DFT results

formula & symmetry & theory & result & measured \\
\hline
LuNi$_{2}$ Laves phase & #227 & r²SCAN & N(E) within ~0.2 eV of E$_{F}$ 0.596 states/eV per atom; G$_{H}$ 59.49 GPa; Hill Young's modulus E$_{H}$ 156.8 GPa; C$_{11}$ 201.8 GPa; C$_{12}$ 114.2 GPa; C$_{44}$ 73.01 GPa & - \\
calcite-type NaNO$_{3}$ & - & GGA-PBEsol & bulk modulus B 29 GPa & bulk modulus 25.8 GPa (static compression) \\
CaMg$_{2}$As$_{2}$ & #164 & GGA-PBE & reciprocal of the direction-averaged inverse hole effective mass 0.235 m_e & - \\
B1 NaCl & - & GGA-PBEsol & unit-cell parameter a 5.604 Å; crystallographic density D$_{x}$ 2.206 g/cc; average nearest-neighbor distance 2.802 Å; avg. distance from Cl to its 6 NNs 2.802 Å & a = 5.64 Å (cubic), density 2.17 g/cm³ (rock salt) \\